Calculations on a sheet of WSSe (space group Cm) (2 layers) with PBE+D3(BJ) (remark: doubtful) yield an ionization potential (IP) of 5.1 eV. Calculations on a 2D slab of ordered InSe0.75S0.25 (space group C2/m) (1 layer) with PBE+D3(BJ) (remark: doubtful) yield an ionization potential (IP) of 6.1 eV. In experiments on CdS (P63mc), the ionisation energy is 7.21 eV. With PW91, we obtain for the wurtzite cadmium sulphide(11-20) surface (space group P6_3mc) (10.3 Å film) an ionization potential (IP) of 6.1 eV. In experiments on MoS2 (2H monolayer, P63/mmc), the ionisation energy is 6.02 eV (monolayer, UPS). Calculations on a sheet of 3R-MoS2 (space group R3m) (2 layers) with r2SCAN+rVV10 (remark: doubtful) yield an ionization potential (IP) of 5.6 eV.